Simulation summary

Q: What does hybrid DFT (HSE06) give for RbK3Na2As2 (P3m1, no. 156)?
A: The theoretical maximum gap around the Fermi energy is 0.715 eV and the theoretical energy of the lowest unoccupied state relative to the highest occupied state is 0.715 eV.

Task: estimate the HSE12s result for a neutral Te interstitial in Sr3PbTe4 (Pmmm) (32-atom cell).
Answer: theoretical maximum gap around the Fermi energy 1.881 eV and theoretical energy of the lowest unoccupied state relative to the highest occupied state 1.881 eV

When Sb2SeTe2 (R-3m) is measured, the band gap is 0.34 eV (296 K, optical transmission).
Task: estimate the HSE12s result for tetradymite-type Sb2SeTe2 (R-3m).
Answer: theoretical maximum gap around the Fermi energy 0.359 eV and theoretical energy of the lowest unoccupied state relative to the highest occupied state 0.359 eV

Q: What does DFT (r2SCAN) give for a Ga substitutional on Cd (Ga_Cd) (site 2 of 2) in Sc3Cd2InO8 (Cm, no. 8) (12.5% Ga doping)?
A: The theoretical maximum gap around the Fermi energy is 2.362 eV and the theoretical energy of the lowest unoccupied state relative to the highest occupied state is 0.000 eV.